Computed values

Within r2SCAN, tetragonal CaAgCuSi2 [I-4m2] (at a pressure of 1.5 GPa) is found to have a density of states within about 0.2 eV of the Fermi level of 0.266 states/eV per atom.
Within PBEsol, rhombohedral NaIrTe2 [R3m] (remark: doubtful) is found to have a static dielectric constant of 21.3.
Within DD-r²SCANH, chalcopyrite MgSiAs2 [I-42d] is found to have a calculated smallest direct gap of 1.953 eV. When it is measured, the band gap is 1.83 eV.
rhombohedral Bi2Te3 [R-3m] (under uniaxial strain of -3% in the [11-20] direction) was studied in rev-vdW-DF2, where its lowest optical phonon at the zone centre (negative if imaginary) equals 40.56 cm⁻¹.
cubic NaTaF6 [Fm-3m] was studied in PET-MAD-S 1.6 (machine-learned potential), where its formation energy equals -3.48 eV per atom.
Within r²SCANh, monoclinic K3AlGa2Sb3H3 [Cm] is found to have a calculated band gap of 2.06 eV.
CaAlPO [P63mc] was studied in PET-MAD-S 1.6+D3(BJ) (machine-learned potential), where its shear modulus (Hill average) equals 50.34 GPa, its Young's modulus (Hill average) equals 126.2 GPa, its elastic constant C11 equals 160.6 GPa, its elastic constant C12 equals 55.53 GPa, its elastic constant C13 equals 52.65 GPa and its elastic constant C33 equals 128.1 GPa.
Within PBEsol, Sc4Zn3AgSn4 [Imm2] is found to have a volume of 19.6 Å³ per atom.
Within HSE06, tetragonal VCo3Al2 [P4/mmm] is found to have a volume of 11.9 Å³ per atom.
Within r²SCAN+rVV10, rhombohedral SnSb2S2Te2 [R3m] (under uniaxial strain of +2.4% in the [1-100] direction) (remark: without LO-TO splitting) is found to have a highest zone-center phonon frequency of 236 cm⁻¹.
Within AK13, tetragonal RbLiO [P4/nmm] is found to have a calculated band gap of 4.73 eV.
Within r2SCAN, monoclinic CrRh2 [C2/m] is found to have a net magnetic moment of 0.00 μB per atom.
orthorhombic AlPt2In [Pmm2] was studied in PET-OMat-S (machine-learned potential) (remark: without LO-TO splitting), where its highest zone-center phonon frequency equals 309 cm⁻¹.
Within Stillinger-Weber (force field), Hg5SeTe4 [R3m] is found to have a shear modulus (Hill average) of 15.06 GPa, a Young's modulus (Hill average) of 40.55 GPa, an elastic constant C11 of 66.15 GPa, an elastic constant C12 of 34.22 GPa, an elastic constant C13 of 31.62 GPa and an elastic constant C33 of 68.29 GPa.
Within r2SCAN, monoclinic Sr2HfPtO6 [C2/m] (biaxial ε∥ = -1.5%, (001) plane) is found to have a static dielectric constant of 16.9.
Within r2SCAN, cubic Ta3Nb [Fm-3m] is found to have a volume of 18.0 Å³ per atom.
BaMgCu2 [R-3m] was studied in PBEsol, where its lowest optical phonon at the zone centre (negative if imaginary) equals 63.06 cm⁻¹, its resistivity from phonons at 300 K (in the basal plane) equals 17.73 μΩ cm, its resistivity from phonons at 300 K (along c) equals 41.42 μΩ cm, its electron-phonon coupling constant λ equals 0.444 and its electrons' mean free path at 300 K equals 6.940 nm.
tetragonal W2Ti2GeSi7 [P4mm] was studied in MACE-MPA-0 (machine-learned potential), where its volume equals 13.8 Å³ per atom.
SOCl2 [P21/m] was studied in rVV10, where its hole mass (harmonic mean over directions) equals 3.563 m_e, its shear modulus (Hill average) equals 5.97 GPa, its Young's modulus (Hill average) equals 15.10 GPa and its Poisson's ratio (Hill average) equals 0.264.
orthorhombic In3AlP3Sb [Pmm2] (biaxial ε∥ = +2%, (100) plane) was studied in LDA (remark: doubtful: the gap is so narrow that the bands may be crossed or inverted), where its calculated band gap equals 0.02 eV.
Within SG4, rhombohedral Na2Li2CaP2 [R-3m] (keeping the Na2Li2SrP2 lattice) (remark: doubtful) is found to have a static dielectric constant of 18.1.
tetragonal MgBeSe2 [I-42d] was studied in PBEsol, where its formation energy equals -0.97 eV per atom.
tetragonal MoB (+1.6% (100) biaxial strain, out-of-plane dimension fixed) was studied in PBEsol, where its calculated band gap equals 0.00 eV. As measured, unstrained MoB (α, I41/amd) has a band gap of 0 eV (metallic, no gap).
Within HSE06, tetragonal Zr2Si [I4/mcm] is found to have a volume of 19.3 Å³ per atom. In experiments on it, the volume is 19.29 Å³/atom (diffraction).